Simulation summary

Q: What does r²SCAN give for Hf2Ti4C3N (C2)?
A: The average volume per atom is 13.0 Å3/atom.

Task: estimate the PBEsol result for MgTiRhGa (F-43m).
Answer: average volume per atom 14.7 Å3/atom

Q: What does PET-OMat-S (machine-learned potential) give for CsKWO2F4 (Cm) (under biaxial strain of -1.5% in the (001) plane) (remark: doubtful: it relaxed to a cell whose proportions differ from the given one's by over 8%)?
A: The average volume per atom is 20.0 Å3/atom.

Task: estimate the HSE06 result for PbSi5C4Ge2 (P3m1).
Answer: average volume per atom 14.6 Å3/atom

Task: estimate the SCAN result for Mg3Cd2Se5 (I-4m2).
Answer: average volume per atom 27.1 Å3/atom

Q: What does HSE06 give for BeZnSi2Sb4 (I-4)?
A: The average volume per atom is 25.9 Å3/atom.

Q: What does optPBE-vdW give for Sc2CuSn (P4/mmm)?
A: The average volume per atom is 20.1 Å3/atom.

Task: estimate the r²SCAN result for BaCu2O2 (I41/amd) (pressurized to 3 GPa).
Answer: average volume per atom 15.9 Å3/atom
Measurements on BaCu2O2 (I41/amd) at ambient pressure find a volume of 16.48 Å³/atom (diffraction).